According to HSEsol, Cs₂PoI₆ [I4/m] (biaxially strained by +4.5% in the (001) plane, cell otherwise fixed) has a calculated lowest direct band-gap energy E_dir of 2.656 eV.
At the HISS+SOC level, chalcopyrite zinc germanium arsenide [I4̄2d] (pressurized to 2 GPa) shows a calculated lowest direct band-gap energy E_dir of 1.612 eV. In experiments on ZnGeAs2 (I-42d) at ambient pressure, the band gap is 1.15 eV.
According to M06-2X, Ba₂AgCuTe₂F₂ [P4̄m2] (pressurized to 3 GPa) has a calculated lowest direct band-gap energy E_dir of 5.101 eV.
At the revTPSS level, Al₃B₂P₃As₂ [R3m] ((0001) biaxial strain, ε = -1.5%) shows a calculated lowest direct band-gap energy E_dir of 0.704 eV.
According to HSE06, YInS₂ [R3̄m] (lattice fixed to that of ScInS₂) has a calculated lowest direct band-gap energy E_dir of 1.915 eV.
According to HLE17, ordered BaZr₀.₅Ti₀.₅N₂ [I4̄] has a calculated lowest direct band-gap energy E_dir of 2.616 eV.
According to r²SCAN, trigonal cesium bismuth bromide ((0001) biaxial strain, ε = +1.5%) has a calculated lowest direct band-gap energy E_dir of 2.859 eV. Experimentally, Cs3Bi2Br9 (P-3m1) has an optical gap of 2.84 eV (at the exciton peak, at room temperature, by spectroscopic ellipsometry, on a single crystal).
According to HSEsol, magnesium telluromolybdate [P312] has a calculated lowest direct band-gap energy E_dir of 1.930 eV and a hole effective mass m_h* harmonically averaged over directions of 1.264 m0.
According to r²SCAN+SOC, Fr₂AsCl₅ [I4mm] ((001) biaxial strain, ε = +0.75%) has a calculated lowest direct band-gap energy E_dir of 3.683 eV.
At the HSE06 level, Al₂BPAs₂ [P3m1] (pressurized to 9 GPa) shows a calculated lowest direct band-gap energy E_dir of 1.367 eV.
At the HSE12s level, sodium bismuth fluoride [I4₁/amd] (lattice fixed to that of AgBiF₄) shows a calculated lowest direct band-gap energy E_dir of 6.419 eV.
According to r²SCAN+D3(BJ)-ATM+SOC, Ga2AlAs3 [P3m1] has a calculated lowest direct band-gap energy E_dir of 1.237 eV.
At the HSE06 level, AgBSe₂ [Cc] (pressurized to 4 GPa) shows a calculated lowest direct band-gap energy E_dir of 1.765 eV.
At the LDA level, ordered Na₀.₅Li₀.₅InTe₂ [I4̄] (+4.5% [001]/[100] shear strain) shows a calculated lowest direct band-gap energy E_dir of 1.137 eV.
According to DD-PBE0, monoclinic SiAs [C2/m] (at 3 GPa) has a calculated lowest direct band-gap energy E_dir of 1.018 eV. Measurements on SiAs (C2/m) at ambient pressure find a band gap of 1.45 eV (powder, diffuse reflectance).
According to r²SCANh, In2Si2O7 [C2/m] has a calculated lowest direct band-gap energy E_dir of 4.549 eV.
At the r²SCAN+D3(BJ) level, ordered GaSe₀.₅S₀.₅ [R3m] ((0001) biaxial strain, ε = -1%) shows a calculated lowest direct band-gap energy E_dir of 2.032 eV.
At the DD-r²SCANH level, ordered Mg₀.₅Hg₀.₅I [P6₃/mmc] shows a calculated lowest direct band-gap energy E_dir of 4.739 eV.
According to SCAN, chalcopyrite zinc germanium phosphide ((001) biaxial strain, ε = -1.5%) has a calculated lowest direct band-gap energy E_dir of 1.708 eV. Measurements on unstrained ZnGeP2 (I-42d) find a smallest direct gap of 2.34 eV (300 K, reflectance spectra).
According to LDA, Ga₃PN₂ [Cmc2₁] has a calculated lowest direct band-gap energy E_dir of 1.851 eV.
According to MN12-SX, alpha-GeTe [R3m] (+1% uniaxial strain along [1-100]) has a calculated lowest direct band-gap energy E_dir of 1.693 eV.
According to SG4, ordered Mg₀.₅Zn₀.₅Te [I4̄2d] ((110) biaxial strain, ε = +1%) has a calculated lowest direct band-gap energy E_dir of 1.692 eV.
At the MVS level, ordered GaP₀.₆As₀.₄ [Imm2] shows a calculated lowest direct band-gap energy E_dir of 2.041 eV. In experiments on GaP0.6As0.4 (alloy, F-43m), the smallest direct gap is 2.16 eV (polycrystal, 1e+17 carriers per cm³, 300 K, electroreflectance).
According to LDA, ordered MgSe₀.₇₅Te₀.₂₅ [Cm] (+1% strain along [010], no Poisson relaxation) has a calculated lowest direct band-gap energy E_dir of 2.026 eV.